Calculated properties

compound & space group & case & functional & remark & result & measured \\
\hline
Ga$_3$AlN$_2$Sb$_2$ & Cmm2, no. 35 & - & PBEsol & - & E$_f$ 0.0 eV/atom & - \\
MgYAu$_2$ & Fm$\bar{3}$m, no. 225 & - & r2SCAN & - & density of electronic states g(E) within roughly 0.2 eV on either side of the Fermi level 0.499 states/eV per atom; mean magnitude of the group velocity on the Fermi surface 7.829 10⁵ m/s; G$_{VRH}$ 16.66 GPa; E$_{VRH}$ 47.17 GPa; elastic stiffness coefficient c$_{11}$ 123.3 GPa; elastic stiffness coefficient c$_{12}$ 77.62 GPa & - \\
Ba$_2$Tl$_2$O$_5$ & Ima2, no. 46 & biaxial ε$_∥$ = +2.4%, (001) plane & r²SCAN+SOC & - & strain energy 9.039 meV/atom; half-trace of the in-plane stress tensor (compression negative) 3.245 GPa & - \\
GeSi$_5$C$_2$ & Pmm2, no. 25 & under uniaxial strain of +2.4% in the [100] direction & HSE06 & without LO-TO splitting & highest-frequency Γ mode without LO–TO splitting 681 cm^-1 & - \\
TaNbWMo & F$\bar{4}$3m, no. 216 & - & HSE06 & - & theoretical electronic band gap 0.0 eV & - \\
NaC$_2$S$_2$ & C2/m, no. 12 & - & PBEsol & - & static k value 9 & - \\
MgZnTe$_2$ & P$\bar{4}$m2, no. 115 & 4/4 SL & PET-OMAD-S (machine-learned potential) & - & mean κ$_{lat}$ (T = 300 K) 7.290 W m-1 K-1; κ$_{lat}$ ⊥ c at room temperature 7.970 W m-1 K-1; κ$_L$ along the c axis at room temperature 5.929 W m-1 K-1; directionally averaged lattice thermal conductivity at room temperature without isotope scattering 7.514 W m-1 K-1 & - \\
K$_2$MgGeS$_4$ & I$\bar{4}$2m, no. 121 & - & PET-MAD-S 1.6 (machine-learned potential) & - & G$_{VRH}$ 16.53 GPa; E$_{VRH}$ 41.62 GPa; elastic stiffness coefficient c$_{11}$ 52.30 GPa; elastic stiffness coefficient c$_{12}$ 12.96 GPa; elastic stiffness coefficient c$_{13}$ 10.59 GPa; elastic stiffness coefficient c$_{33}$ 93.65 GPa & - \\
Cs2SnTeO6 & R3 & - & LDA & - & average high-frequency dielectric constant 3.222; static refractive index n(0) averaged over directions 1.795; signed birefringence (n$_ε$ − n$_ω$) -0.106 & - \\
Sc8In & I4/mmm & - & HSE06 & - & theoretical electronic band gap 0.0 eV & - \\
Hf$_2$Nb$_2$CN$_2$ & Imm2, no. 44 & - & PBEsol & - & average volume per atom 13 Å^3/atom & - \\
LiC$_2$O$_2$ & C2/m, no. 12 & - & HSE06 & - & theoretical electronic band gap 3.7 eV & - \\
Sr$_2$SI$_2$ & P$\bar{3}$m1, no. 164 & - & HSE06+D3 & without LO-TO splitting & highest-frequency Γ mode without LO–TO splitting 221 cm^-1 & - \\
Sc4Cu3 & R-3m & - & r2SCAN & - & intrinsic resistivity at 300 K 55 μΩ·cm & - \\
AgAlSe$_2$ (silver aluminium selenide) & P3m1, no. 156 & under uniaxial strain of -1.5% in the [1$\bar{1}$00] direction & revTPSS & - & theoretical smallest direct gap 1.144 eV & unstrained AgAlSe2 (I-42d): band gap 2.55 eV \\
MgZnAg$_2$ & Fm$\bar{3}$m, no. 225 & - & PET-MAD-S 1.6 (machine-learned potential) & - & average volume per atom 17 Å^3/atom & volume 16.78 Å³/atom (diffraction) \\